Simulation summary

Compound  Space group  Case  Theory  Remark  Result  experimental value
intermetallic Ag₂CuSn  Pmm2, no. 25  under biaxial strain of +2% in the (001) plane  MACE-MPA-0 (machine-learned potential)  -  ΔE vs. the undeformed cell 3.519 meV atom⁻¹; mean in-plane stress (negative in compression) 1.546 GPa  -
cubic SrRuO₃  Pm3̄m, no. 221  -  hybrid DFT (HSE06)  doubtful  net magnetization 0.43 μB per atom  SrRuO3 (orthorhombic perovskite, Pnma): saturation moment per atom = 0.28 μB
SnS  -  sheet  DFT (PBE)  -  conduction band minimum below the vacuum level 3.08 eV  -
BiAs₃Se₂Te₄  -  isolated sheet  DFT (PBE)  -  ⟨dNN⟩ 2.833 Å; thickness between the outermost atoms 6.891 Å; unit-cell parameter a 4.068 Å; unit-cell parameter b 7.081 Å; mean distance between the arsenic site and the 6 closest atoms 2.871 Å  -
YSb₃Te₆  Cm, no. 8  with the lattice vectors of BiSb₃Te₆  DFT-LDA  doubtful: the gap is so narrow that the bands may be inverted  CBM effective mass 0.16 m₀  -
AgCuAs₂S₂  Pmn2₁, no. 31  under uniaxial strain of -1.5% in the [100] direction  DFT (PBEsol)  -  mean atomic volume 20.6 Å³ per atom  -
MgZnSiO₄  C2/m, no. 12  under uniaxial strain of -2% in the [010] direction  DFT (PBE)  -  mean atomic volume 10.9 Å³ per atom  -
Cu3S4  Fd-3m  on the lattice of Co3S4  DFT (PBEsol)  -  DOS within ~0.4 eV of EF 0.658 states/eV per atom  -
B1 AgCl  -  under biaxial strain of +1.6% in the (111) plane  DFT (PBE)  -  mean atomic volume 22.3 Å³ per atom  unstrained AgCl (Fm-3m): volume = 21.33 Å³/atom (diffraction)
intermetallic NbMnCoIn  F4̄3m, no. 216  -  DFT-LDA  -  electronic density of states at the Fermi level N(EF) 0.236 states/eV per atom; mean carrier speed at the Fermi energy 1.592 10⁵ m/s  -
Ag₂CuO₃ (silver copper oxide)  C2/c, no. 15  -  MACE-MPA-0 (machine-learned potential)  -  Voigt–Reuss–Hill shear modulus 13.83 GPa; VRH Young's modulus 39.46 GPa  -
TiNbCAl  R3m  -  DFT (PBE)  -  mean atomic volume 14.5 Å³ per atom  -